ScIr3B4 (P63/m): calculated and measured properties

Volume
- calculated, DFT-PBE: 10.87 Å³/atom
- calculated, r2SCAN+rVV10: 10.68 Å³/atom
- calculated, DFT-r2SCAN: 10.75 Å³/atom
- measured: 10.69 Å³/atom (diffraction)